β′-CuZn
functional: PET-OMat-S (machine-learned potential)
mean atomic volume: 13 Å³/atom
experiment: volume 12.77 Å³/atom (diffraction)

GaAl$_{3}$N$_{4}$ (Cm, #8), chemically ordered, Cm
functional: DFT-r2SCAN
relative energy vs. the Pm ordering with 38% heteroatomic pairs: 0.859 meV/atom

AlP (F-43m, #216), using the AlAs cell parameters
functional: DFT-PBE
static relative permittivity: 11
experiment: unstrained AlP (zincblende, F-43m): static permittivity 9.8

CsN$_{3}$ (P4/mmm, #123)
functional: DFT-r2SCAN
hole effective mass (harmonic mean over directions): 2.094 m₀

C15 MgZn$_{2}$ (Fd-3m, #227)
functional: SevenNet-0 (machine-learned potential)
lowest ω$_{opt}$(Γ) (< 0 if imaginary): 62.12 1/cm

WZ AlAs
functional: DFT-PBEsol
elastic stiffness constant C$_{33}$: 146.8 GPa
elastic stiffness constant C$_{44}$: 30.99 GPa

PrYO$_{2}$F$_{2}$ (R3m, #160)
functional: DFT-PBEsol
formation enthalpy: -3.8 eV atom⁻¹

rutile WO$_{2}$
functional: DFT-PBE
calculated band-gap energy: 0.0 eV

Sc6GaN7 (Immm), -1% biaxial strain in the (001) plane
functional: SevenNet-l3i5 (machine-learned potential)
E(ε) − E(0): 3.033 meV/atom
⟨σ$_{∥}$⟩ (tension positive): -4.348 GPa

CN2V2W (Pm), cell parameters taken from Ta2WCN2
functional: DFT-r2SCAN
DOS within ~0.2 eV of E$_{F}$: 0.333 states/eV per atom

Zr$_{2}$TiNbC$_{2}$Si$_{2}$ (Pmm2, #25), under biaxial strain of +0.8% in the (010) plane
functional: DFT-PBEsol
mean atomic volume: 15 Å³/atom

Hf$_{4}$TiC$_{2}$N$_{3}$ (R3m, #160), uniaxial [0001] strain of +1.5%
functional: DFT-r2SCAN
cell length a: 3.199 Å
c lattice constant: 39.52 Å
volumetric mass density: 11.77 g/cm3
average nearest-neighbor distance ⟨d$_{NN}$⟩: 2.245 Å
d$_{min}$(Ti–first shell): 2.195 Å
maximum first-shell Ti–neighbour separation r$_{max}$: 2.227 Å